DFT-PBEsol predicts that SbAlF6 (R-3) (remark: doubtful) has a hole mass (harmonic mean over directions) of 3.613 m_e.
r2SCAN+D3(BJ) predicts that ordered ScAl0.5In0.5O3 (P21/c) (remark: doubtful) has a hole mass (harmonic mean over directions) of 2.608 m_e.
DFT-PBEsol predicts that HgHfBr6 (R-3) has an energy of formation of -1.15 eV per atom.
DFT (LDA) gives Sc2SSe2 (Immm) (remark: without LO-TO splitting) a top optical phonon of 304 cm⁻¹.
DFT-r2SCAN gives ordered SnS0.25Se0.5Te0.25 (Cmmm) a lowest optical phonon at the zone centre (negative if imaginary) of -60.37 cm⁻¹.
DFT-HSE06 gives BaPtSi3 (I4mm) a calculated band gap of 0.00 eV. When it is measured, the band gap is 0 eV (a metal, no gap).
TASK predicts that ordered ZnSe0.8Te0.2 (R3m) has a mean electron mass of 0.16 electron masses.
DFT-r2SCAN gives AgMg2AlS4 (I-42m) a mean electron mass of 0.26 electron masses.
DFT-r2SCAN predicts that AlPS3Se (P1) has a lattice constant a of 5.640 Å, a lattice constant b of 5.745 Å, a lattice constant c of 5.917 Å, a density of 2.705 g/cm³, a mean distance to the nearest neighbour of 2.119 Å and a shortest distance from Al to its first shell of neighbours of 2.276 Å.
PET-MAD-S 1.6 (machine-learned potential) gives CdAl4As4S (R3m) a lowest optical phonon at the zone centre (negative if imaginary) of 41.03 cm⁻¹, a mean lattice thermal conductivity at 300 K of 20.16 W/(m K), a lattice thermal conductivity across the c axis at 300 K of 26.13 W/(m K) and a mean lattice thermal conductivity at 300 K with a single isotope of each element of 20.46 W/(m K).
PET-OMAD-S (machine-learned potential) gives VNO (I41md) a volume of 10.7 Å³ per atom.
DFT-r2SCAN gives Zn2PtAg (P4/mmm) a resistivity times mean free path, ρλ (along c) of 17.14 10⁻¹⁶ Ω m².